DFT results

With optB88-vdW, we obtain for CaMgScIn (F4̄3m, No. 216) an average volume per atom of 25.2 Å³/atom.
With HSE06, we obtain for MgInZr8Au2 (I4/mmm) an average volume per atom of 22.0 Å³/atom.
With GFN1-xTB (tight binding), we obtain for beta-Ga2O3 (C2/m) (+2% biaxial strain in the (001) plane) an average volume per atom of 11.5 Å³/atom. In experiments on unstrained Ga2O3 (C2/m), the volume is 10.44 Å³/atom (273 K, diffraction).
Calculations on Ti6AgSn2 (P-62m) with MACE-MPA-0 (machine-learned potential) yield an average volume per atom of 18.3 Å³/atom.
With mBEEF, we obtain for WC-type hafnium monosulfide ((112̄0) biaxial strain, ε = +1.2%) an average volume per atom of 17.0 Å³/atom.
With MS0, we obtain for LiTaOsSn (F4̄3m, No. 216) an average volume per atom of 15.4 Å³/atom.
Calculations on Cu₄Ag (C2/m, No. 12) with BEEF-vdW yield an average volume per atom of 13.6 Å³/atom.
Calculations on AlNbO4 (I41md) with r2SCAN yield an average volume per atom of 10.3 Å³/atom.
Calculations on NaCaAt3 (P63/mmc) with LAK yield an average volume per atom of 49.3 Å³/atom.
Calculations on FrRb₂Br₃ (P3̄m1, No. 164) with PBEsol yield an average volume per atom of 43.0 Å³/atom.
With HSE06, we obtain for D022 niobium trialuminide an average volume per atom of 15.7 Å³/atom.
Calculations on HfZrAu₂ (P4mm, No. 99) with LDA yield an average volume per atom of 18.4 Å³/atom.